Simulation summary

Within r²SCAN, zirconium disulfide (ZrS2) in No. 29 is found to have an a-axis lattice constant of 6.431 Å, a b of 6.102 Å, a unit-cell edge length c of 6.177 Å, a mass density of 4.257 g/cc, a mean distance to the closest neighbouring atom of 2.539 Å and a minimum atomic pair distance r_min of 2.494 Å. In experiments on ZrS2 (hexagonal, P-3m1), the density is 3.82 g/cm³ (298 K). Within PBEsol, La replacing Ba (10-fold site) in Ga4Ba7As9 in No. 59 (1 in 14) is found to have an a-axis lattice constant of 10.03 Å, a b of 16.80 Å, a unit-cell edge length c of 6.800 Å, an average distance from the dopant site to its 10 nearest neighbors of 3.222 Å and a volume change per atom of -0.311 %. Zn4ScNaN4 in No. 10 was studied in PBEsol, where its a-axis lattice constant equals 5.774 Å, its b equals 3.343 Å, its unit-cell edge length c equals 5.821 Å, its mass density equals 5.698 g/cc, its mean distance to the closest neighbouring atom equals 2.062 Å and its angle β between the conventional lattice vectors a and c equals 90.66 deg. Within PBE+D3(BJ), WSnS4 in P-6m2 is found to have an a-axis lattice constant of 3.362 Å, a unit-cell edge length c of 11.98 Å, a mass density of 6.099 g/cc, a mean distance to the closest neighbouring atom of 2.501 Å and a mean bond length at the Sn site for 6-fold coordination of 2.545 Å. Within PBEsol, F replacing O in t-hafnium oxide (under -3% of biaxial strain in the (001) plane, 12.5% F) is found to have an a-axis lattice constant of 3.446 Å, a unit-cell edge length c of 5.181 Å, an average distance from the dopant site to its 2 nearest neighbors of 2.267 Å and a volume change per atom of -0.545 %. Nb2Hf4C3N3 in No. 6 was studied in PBEsol, where its a-axis lattice constant equals 5.539 Å, its b equals 3.189 Å and its unit-cell edge length c equals 7.761 Å. 4H-germanium in No. 194 was studied in PBE, where its a-axis lattice constant equals 4.071 Å, its unit-cell edge length c equals 13.35 Å, its mass density equals 5.037 g/cc, its mean distance to the closest neighbouring atom equals 2.491 Å and its d_min (non-H atoms only) equals 2.488 Å. Measurements on it find a = 3.99, c = 13.107 Å (4-layer polytype, powder X-ray diffraction refinement). Measurements on Ge (fcc, Fd-3m) find a density of 5.32 g/cm³ (293 K). Within PBEsol, Al replacing Ge (site 1 of 3) in GeSi3 in No. 6 (1 in 6) is found to have an a-axis lattice constant of 6.734 Å, a b of 3.886 Å, a unit-cell edge length c of 9.579 Å, an average distance from the dopant site to its 4 nearest neighbors of 2.430 Å and a volume change per atom of 0.602 %. BiCuOTe in No. 129 was studied in PBEsol, where its a-axis lattice constant equals 4.000 Å, its unit-cell edge length c equals 9.518 Å, its mass density equals 9.075 g/cc, its mean distance to the closest neighbouring atom equals 2.486 Å and its minimum atomic pair distance r_min equals 2.345 Å. As measured, it has a = 4.038, c = 9.518 Å (tetragonal layered, XRD refinement). Within PBE, Li replacing Zn in ZnMg4O5 in No. 87 (1 in 4) is found to have an a-axis lattice constant of 6.752 Å, a unit-cell edge length c of 4.237 Å, an average distance from the dopant site to its 6 nearest neighbors of 2.187 Å and a volume change per atom of -0.734 %. Within r2SCAN+rVV10, V substituting for W in NbWSe4 in P-6m2 (1 in 4) is found to have an a-axis lattice constant of 3.390 Å, a unit-cell edge length c of 12.93 Å, an average distance from the dopant site to its 6 nearest neighbors of 2.506 Å and a volume change per atom of 0.035 %. Cl substituting for C in Zr5C2N3 in R-3m (1 in 8) was studied in PBE, where its a-axis lattice constant equals 3.307 Å, its unit-cell edge length c equals 40.39 Å, its average distance from the dopant site to its 6 nearest neighbors equals 2.523 Å and its volume change per atom equals 1.838 %. Ga replacing Si in SnSiO4 in No. 65 (25% Ga) was studied in PBE, where its a-axis lattice constant equals 6.417 Å, its b equals 6.540 Å, its unit-cell edge length c equals 3.019 Å, its average distance from the dopant site to its 6 nearest neighbors equals 2.017 Å and its volume change per atom equals 3.530 %. MoW2NbS8 in No. 187 was studied in PBE+D3(BJ), where its a-axis lattice constant equals 3.187 Å and its unit-cell edge length c equals 24.05 Å. Within PBE, N replacing S (next to 2 Cd and 2 Zn) in ZnCd2SeSTe in No. 25 (1 in 4) is found to have an a-axis lattice constant of 4.061 Å, a b of 4.295 Å, a unit-cell edge length c of 18.73 Å, an average distance from the dopant site to its 4 nearest neighbors of 2.108 Å and a volume change per atom of -4.233 %. AgPtMg2 in No. 123 was studied in PBEsol, where its a-axis lattice constant equals 3.057 Å and its unit-cell edge length c equals 7.080 Å. Within r²SCAN, γ-magnesium hydride is found to have an a-axis lattice constant of 4.463 Å, a b of 5.388 Å and a unit-cell edge length c of 4.892 Å. Experimentally, it has a = 4.521, b = 5.438, c = 4.934 Å (295 K, powder diffraction, on the paper's own axes). Cs2SnCl3I3 in Fmm2 was studied in PBE, where its a-axis lattice constant equals 11.37 Å, its b equals 11.53 Å, its unit-cell edge length c equals 11.71 Å, its mass density equals 3.773 g/cc, its mean distance to the closest neighbouring atom equals 2.969 Å and its mean nearest-neighbour distance of Cl equals 2.501 Å. Within PBE, Al6P5Sb in Pmm2 is found to have an a-axis lattice constant of 3.974 Å, a b of 11.96 Å, a unit-cell edge length c of 5.604 Å, a mass density of 2.735 g/cc, a mean distance to the closest neighbouring atom of 2.407 Å and a mean bond length at the Sb site for 4-fold coordination of 2.620 Å. Ga replacing Ge (site 2 of 2) in Ge2BiSb3Te8 in No. 1 (1 in 4) was studied in PBE, where its a-axis lattice constant equals 4.461 Å, its b equals 7.547 Å, its unit-cell edge length c equals 13.32 Å, its average distance from the dopant site to its 6 nearest neighbors equals 3.007 Å and its volume change per atom equals 0.488 %. IrCoAl2 in P4/mmm was studied in PBEsol, where its a-axis lattice constant equals 2.923 Å and its unit-cell edge length c equals 5.789 Å. Bi substituting for Y in NaYS2 in R-3m (1 in 7) was studied in PBE, where its a-axis lattice constant equals 3.997 Å, its unit-cell edge length c equals 20.07 Å, its average distance from the dopant site to its 6 nearest neighbors equals 2.826 Å and its volume change per atom equals 0.950 %. MoZrN2 in No. 187 was studied in PBEsol, where its a-axis lattice constant equals 2.978 Å, its unit-cell edge length c equals 5.579 Å, its mass density equals 8.340 g/cc, its mean distance to the closest neighbouring atom equals 2.178 Å and its minimum atomic pair distance r_min equals 2.140 Å. Within PBEsol, tungsten mononitride (WN) in No. 186 is found to have an a-axis lattice constant of 2.887 Å, a unit-cell edge length c of 6.409 Å, a mass density of 14.20 g/cc, a mean distance to the closest neighbouring atom of 1.989 Å and a minimum atomic pair distance r_min of 1.989 Å. When WN (hexagonal, P-6m2) is measured, the density is 15940 kg/m³. Within PBEsol, TiSi in Cmmm is found to have an a-axis lattice constant of 3.621 Å, a b of 4.108 Å, a unit-cell edge length c of 3.791 Å, a mass density of 4.473 g/cc, a mean distance to the closest neighbouring atom of 2.622 Å and a minimum atomic pair distance r_min of 2.622 Å. Experimentally, TiSi (Pnma) has a density of 4.21 g/cm³ (X-ray). YTeCl in No. 186 was studied in r²SCAN, where its a-axis lattice constant equals 4.259 Å, its unit-cell edge length c equals 12.51 Å, its mass density equals 4.260 g/cc, its mean distance to the closest neighbouring atom equals 2.883 Å and its minimum atomic pair distance r_min equals 2.831 Å. Nb2TaC3 in No. 10 was studied in r²SCAN, where its a-axis lattice constant equals 5.487 Å, its b equals 3.162 Å and its unit-cell edge length c equals 7.750 Å. Al6Zr10O in No. 162 was studied in PBE, where its a-axis lattice constant equals 8.303 Å and its unit-cell edge length c equals 5.513 Å. ZrPtSe4 in P-3m1 was studied in PBE+D3(BJ), where its a-axis lattice constant equals 3.730 Å and its unit-cell edge length c equals 11.08 Å. Within PBEsol, Sc replacing Ti (5-fold site) in orthorhombic lanthanum dititanate in No. 36 (1 in 8) is found to have an a-axis lattice constant of 3.911 Å, a b of 25.85 Å, a unit-cell edge length c of 5.520 Å, an average distance from the dopant site to its 5 nearest neighbors of 2.041 Å and a volume change per atom of 1.981 %. Within PBEsol, HgZnTe2 in P3m1 is found to have an a-axis lattice constant of 4.434 Å and a unit-cell edge length c of 7.326 Å. ZnAu in No. 166 was studied in PBEsol, where its a-axis lattice constant equals 2.888 Å, its unit-cell edge length c equals 12.96 Å, its mean distance to the closest neighbouring atom equals 2.729 Å and its mean bond length at the Zn site for 12-fold coordination equals 2.809 Å.